Calculated properties

Yb3Pd4 (space group R-3), Ta substituting for Yb, 1 in 12 | DFT-r2SCAN (remark: doubtful) | density of states N(E) averaged over approximately EF ± 0.4 eV 6.114 states/eV per atom
Co3PdNi4 (space group R3m, #160), substitutional Au on the Ni site (site 3 of 4), 25% Au | PBEsol+DMFT | highest long-lived on-site d-electron moment in the paramagnetic (PM) phase 1.682 μB | largest instantaneous d-electron local moment 1.905 μB
InAl5Sb2As4 (space group Pm, #6) | DFT (LDA) | ΔH_mix relative to InAl5Sb6 (Pm) and InAl5As6 (Pm) 33.55 meV per atom
Ti2CAs(11-20) surface (space group R-3m, #166), 6.3 Å film | DFT-PBEsol | electron work function 4.2 eV
Sr2CN2F2(11-20) surface (space group P-3m1, #164), 8.0 Å film | HISS | electron affinity (EA) 0.9 eV
SnSb3 (space group Pmm2, #25), substitutional Bi on the Sb site (next to 2 Sb and 4 Sn), 1 in 24 | DFT-PBEsol | density of states N(E) averaged over approximately EF ± 0.4 eV 0.482 states/eV per atom
Ca4In2O (space group I41/amd, #141) | DFT-PBEsol | density of states N(E) averaged over approximately EF ± 0.4 eV 0.334 states/eV per atom
scheelite LuVO4 | DFT-HSE06 | atomic volume 11 Å3/atom; vs observed: LuVO4 (I41/amd): volume = 12.80 Å³/atom (298 K, diffraction)
InTaOBr4 (space group C2, #5), 2D form, 4 layers | rVV10 | E_vac − E_VBM 6.1 eV
Ra2AuO3(001) surface (space group Immm, #71), 13.4 Å film | DFT-HSE06 | electron work function 1.3 eV
Ag7PdAl (space group Imm2) | DFT-r2SCAN | density 9.799 g cm⁻³ | mean nearest-neighbour (NN) spacing 2.756 Å | unit cell dimension a 4.152 Å | lattice constant b 8.561 Å | c 8.472 Å | mean Pd–neighbor distance (12 nearest neighbors) 2.864 Å
La3Pd2CuAl3 (space group P31m, #157) | HSEsol | density of states N(E) averaged over approximately EF ± 0.4 eV 0.431 states/eV per atom
Mg4Sc5Ni (space group P4/mmm), Cd substituting for Mg (site 1 of 2), 12.5% Cd | DFT-PBEsol (remark: doubtful: a missing or small moment may come from starting with too little spin, or none) | DOS spin polarization near EF 0.73 % | total spin moment ms of the cell 0.142 μB | largest atomic spin magnetic moment 0.067 μB
MgYRh (space group Pnma, #62) | DFT-r2SCAN | density of states N(E) averaged over approximately EF ± 0.4 eV 0.491 states/eV per atom
InGa2Al2B3P8 (space group P2, #3) | DFT-PBEsol | atomic volume 17 Å3/atom
Pt2BiSbSe2 (space group Pm) | DFT-r2SCAN (remark: doubtful: the average over energy may be far from the value at the Fermi level itself, and can even change the other way) | density of states N(E) averaged over approximately EF ± 0.4 eV 0.433 states/eV per atom
HfFe2Ni3 (space group Imm2, #44) | DFT-PBEsol | ΔH_mix relative to HfFe5 (F-43m) and HfNi5 (F-43m) 48.77 meV per atom | Poisson's ratio (Hill) 0.301 | polycrystalline longitudinal sound velocity 5.516 km s⁻¹ | aggregate shear-wave velocity VS 2.942 km s⁻¹ | elastic-constant Debye temperature TD 424.7 K
ordered Cd0.75Hg0.25Te (space group P-4m2, #115), substitutional Se on the Te site (next to 2 Cd and 2 Hg), 12.5% Se | r²SCANh (remark: doubtful: differences from other cells or methods may come from unequal k-meshes, smearings or other settings) | calculated largest eigenvalue gap in the neighborhood of the Fermi level 1.059 eV | calculated E_LUMO − E_HOMO 1.059 eV; vs observed: Cd0.75Hg0.25Te (alloy, F-43m): optical gap = 1.03 eV (film, electrodeposited, annealed at 300 C, optical absorption)
CrV2WN4 (space group P-6m2) | PBEsol+DMFT | highest long-lived on-site d-electron moment in the paramagnetic (PM) phase 0.539 μB | largest instantaneous d-electron local moment 1.976 μB
CsK2OsO4(100) surface (space group I-4m2, #119), 16.0 Å film | DFT-r2SCAN | γ_surf 0.4 J/m2
ScSbNi2O6 (space group R3, #146), substitutional vanadium on the Ni site (site 2 of 2), 1 in 8 | DFT-r2SCAN | unit cell dimension a 5.172 Å | c 14.10 Å | ⟨dNN⟩ (dopant site, 6-fold coordination) 2.101 Å | ΔV_atom/V_atom 0.606 %
ordered TaW0.5Mo0.5P2 (space group P-6m2, #187) | r²SCAN+rVV10 | density of states N(E) averaged over approximately EF ± 0.2 eV 0.439 states/eV per atom
RhZnBi4 (space group P4/mmm, #123) | DFT-HSE06 | atomic volume 26 Å3/atom
Fe2Pd8Al(100) surface (space group C2/m, #12), 13.2 Å film | DFT-HSE06 | electron work function 4.3 eV
NiAu2Sb6 (space group P-31m, #162) | PET-OMat-S (machine-learned potential) | atomic volume 25 Å3/atom
VCuGa2 (space group P4/mmm, #123), substitutional Pd on the Cu site, 1 in 8 | DFT-PBEsol | substitution energy E_sub -0.6 eV
UCo2Ge2 (space group Cmmm, #65), substitutional Sb on the Ge site (site 1 of 2), 1 in 12 | DFT-r2SCAN | density of states N(E) averaged over approximately EF ± 0.4 eV 0.733 states/eV per atom | DOS spin polarization near EF -8.09 % | total spin moment ms of the cell 9.215 μB | largest atomic spin magnetic moment 2.385 μB
half-Heusler HfPtPb(110) surface, 6.8 Å film | TASK | electron work function 4.0 eV
Sr2Cu4GeAs3 (space group P-4m2, #115), neutral As interstitial, 30-atom cell | HISS | density of states N(E) averaged over approximately EF ± 0.4 eV 0.246 states/eV per atom
NbWMoS6 (space group P3m1), Sb substituting for S (site 1 of 6), 1 in 24 | DFT (LDA) (remark: doubtful: it includes the strain energy of another functional's geometry) | substitution energy E_sub 2.1 eV
Zr6PtPd (space group Pm-3, #200), neutral antisite Zr on the Pd sublattice, 32-atom cell, from the pure elements | DFT-HSE06 (remark: doubtful: it includes the strain energy of another functional's geometry) | E_form 2.5 eV
Sc2SiTe (space group R-3m, #166), substitutional As on the Si site, 1 in 7 | HSE12 | density of states N(E) averaged over approximately EF ± 0.4 eV 0.131 states/eV per atom